At the r2SCAN+rVV10 level, Ruddlesden–Popper Sr3Ti2O7 shows an enthalpy of formation of -3.47 eV per atom.
According to HSE06+D3, K2ReH9 (P-62m) has an enthalpy of formation of -0.32 eV per atom.
At the HSE06+D3 level, BiO(IO3) (Pca21) shows an enthalpy of formation of -0.71 eV per atom.
According to r²SCAN, Ni3Sn-type LaAl3 has an enthalpy of formation of -0.48 eV per atom. When it is measured, the formation enthalpy is -176 kJ/mol, or -0.456 eV/atom (powder, direct calorimetry).